Computed values

At the r2SCAN+rVV10 level, Pb3Zn2Se5 [R3m] (-1% biaxial strain in the (0001) plane) shows a strain energy of 1.371 meV/atom and an average in-plane stress (tensile positive) of -0.818 GPa. At the HSE06+D3(BJ) level, Zr2S3Te [P3m1] (on the lattice of Pt2S3Te) (remark: doubtful: it relaxed to a cell whose proportions differ from the given one's by over 8%; without LO-TO splitting) shows a highest Γ-point phonon frequency of 408 cm⁻¹. According to LDA, HgNi [Pm-3m] (on the lattice of AuNi) has a DOS within ~0.2 eV of E_F of 0.518 states/eV per atom, a Fermi velocity averaged over the Fermi surface of 6.348 10⁵ m/s and a maximum site-projected spin moment of 0.000 Bohr magnetons. According to r2SCAN, CaPbHf2O6 [Imm2] (+2% biaxial strain in the (100) plane) has a lattice parameter a of 5.700 Å, a b of 8.217 Å, a c of 5.864 Å, a mass density of 8.468 g cm⁻³, an average distance from each atom to its closest neighbor of 2.177 Å and a minimum first-shell coordination distance d_min of Pb of 2.583 Å. At the HSE06 level, MgCdZnSe3 [Imm2] (remark: doubtful: it includes the strain energy of another functional's geometry) shows a ΔH_f of -1.0 eV per atom. According to PBEsol+DMFT, RhPtAl2 [Fm-3m] has a maximum PM-phase persistent d-shell moment of 0.117 Bohr magnetons, an instantaneous d-shell moment (maximum over sites) of 1.108 Bohr magnetons and a quasiparticle mass enhancement 1/Z of 1.089. At the r2SCAN+D3(BJ) level, 4Hb-TaS2 (+1% biaxial strain in the (0001) plane) shows an average volume per atom of 19 A^3/atom. Measurements on unstrained TaS2 (Fmm2) find a volume of 35.06 Å³/atom (diffraction). At the rVV10 level, GdHAt2 [P63/mmc] (on the lattice of LuHAt2) shows a net spin moment of 1.8 μB/atom. According to HSE06, B27 TiSi (+2.25% shear strain between [100] and [010]) has a calculated electronic band gap of 0.0 eV. As measured, unstrained TiSi (Pnma) has a band gap of 0 eV (metallic, no gap). At the PET-MAD-S 1.6 (machine-learned potential) level, Hf2Ta3VC4 [C2] shows a ΔH_f of -0.8 eV per atom. According to LDA, RbLi2InBr6 [R-3] has a calculated electronic band gap of 2.7 eV. At the HSE06 level, Si4GeSn3 [Pmm2] (+1.6% biaxial strain in the (010) plane) shows a softest optical mode frequency at q = 0 (negative if unstable) of 71.12 cm⁻¹. At the r2SCAN level, Mn2CoSn [F-43m] shows an average volume per atom of 15 A^3/atom. According to r2SCAN+D3(BJ)-ATM+SOC, Ta4GaGeC2 [P-6m2] has a ΔH_f of -0.6 eV per atom. At the HSE06 level, Y2LuAlO6 [R-3] (-2% biaxial strain in the (10-10) plane) shows a calculated minimum direct energy gap of 5.743 eV. At the PBEsol level, ScInN2 [Pmmn] (-3% uniaxial strain along [001], other dimensions held) shows a strain energy of 12.95 meV/atom and a uniaxial normal stress (compression negative) of -11.70 GPa.